Simulation summary

Compound & Space group & Case & Theory & Remark & Result & measured \\
\hline
monoclinic Al$_5$In$_2$As$_6$Sb & #8 & Zn$_\text{Al}$ defect (site 1 of 5), 1 out of 10 & HSE06 & - & calculated widest band gap in the vicinity of the Fermi level 1.450 eV; calculated energy gap between occupied and unoccupied states 0.000 eV & - \\
cubic AlAuHf & #216 & neutral Au$_\text{Al}$ defect, 48-atom supercell & r2SCAN & - & calculated widest band gap in the vicinity of the Fermi level 0.637 eV; calculated energy gap between occupied and unoccupied states 0.000 eV & - \\
zircon-type HfSiO$_4$ & - & Na$_\text{Hf}$ defect, x_Na = 25% & sX-LDA & - & calculated widest band gap in the vicinity of the Fermi level 3.283 eV; calculated energy gap between occupied and unoccupied states 0.529 eV; total spin magnetic moment of the cell 3 μ_B; highest spin magnetic moment among all atomic sites 0.512 μ_B & undoped HfSiO4 (amorphous): band gap 6.0 eV \\
monoclinic VHfSi$_2$O$_7$ & #5 & N$_\text{O}$ defect (site 1 of 4), 1 out of 21 & r²SCAN+D3(BJ)-ATM & - & calculated widest band gap in the vicinity of the Fermi level 1.723 eV; calculated energy gap between occupied and unoccupied states 0.000 eV & - \\
monoclinic Ti$_3$Pb$_2$SrO$_9$ & #6 & Zr$_\text{Ti}$ defect (site 2 of 3), 1 out of 6 & PBEsol & doubtful: the cell isn't fully relaxed & calculated widest band gap in the vicinity of the Fermi level 2.129 eV; calculated energy gap between occupied and unoccupied states 2.129 eV & - \\
trigonal SiSn & #156 & - & HSE06 & - & calculated widest band gap in the vicinity of the Fermi level 0.842 eV; calculated energy gap between occupied and unoccupied states 0.842 eV & - \\
alpha-SrSiO3 & C2/c & Mn substituting for Si (site 2 of 2), 1 in 6 & HSEsol & - & calculated widest band gap in the vicinity of the Fermi level 2.891 eV; calculated energy gap between occupied and unoccupied states 2.891 eV; total spin magnetic moment of the cell 3 μ_B; highest spin magnetic moment among all atomic sites 2.465 μ_B & - \\
tetragonal WSrO$_4$ & - & - & HSE06 & - & calculated widest band gap in the vicinity of the Fermi level 5.953 eV; calculated energy gap between occupied and unoccupied states 5.953 eV & - \\
Sr6ZrO8 & Fm-3m & S substituting for O (6-fold site), 3.12% S & vdW-DF2 & - & calculated widest band gap in the vicinity of the Fermi level 3.282 eV; calculated energy gap between occupied and unoccupied states 3.282 eV & - \\
r-BN & R3m & Si substituting for N, 1 in 32 & r2SCAN & - & calculated widest band gap in the vicinity of the Fermi level 1.864 eV; calculated energy gap between occupied and unoccupied states 1.280 eV & undoped BN (3-layer polytype, R3m): optical gap 5.95 eV (8 K, micro-photoluminescence) \\
triclinic Mg$_2$Ca$_7$SN$_5$ & #1 & far configuration & HSE06 & - & calculated widest band gap in the vicinity of the Fermi level 1.307 eV; calculated energy gap between occupied and unoccupied states 0.879 eV & - \\
triclinic Hg$_2$Cd$_2$PbSe$_5$ & #1 & - & GW (G₀W₀@r²SCAN) & - & calculated widest band gap in the vicinity of the Fermi level 1.502 eV; calculated energy gap between occupied and unoccupied states 1.502 eV & - \\
triclinic Cr$_3$KO$_8$ & #2 & - & HSE06 & - & calculated widest band gap in the vicinity of the Fermi level 2.910 eV; calculated energy gap between occupied and unoccupied states 2.910 eV; highest spin magnetic moment among all atomic sites 2.527 μ_B & - \\
Na2AgPO4 & I-42m & neutral Na-on-Ag antisite, 32-atom cell & MS2 & - & calculated widest band gap in the vicinity of the Fermi level 1.910 eV; calculated energy gap between occupied and unoccupied states 1.910 eV & - \\
orthorhombic PbMgKCs & #40 & Na$_\text{K}$ defect, 1 out of 8 & evGW0@r²SCAN & - & calculated widest band gap in the vicinity of the Fermi level 0.260 eV; calculated energy gap between occupied and unoccupied states 0.260 eV & - \\
orthorhombic AlInPSb & #26 & neutral Sb$_\text{In}$ defect, 32-atom supercell & r2SCAN & - & calculated widest band gap in the vicinity of the Fermi level 0.623 eV; calculated energy gap between occupied and unoccupied states 0.623 eV & - \\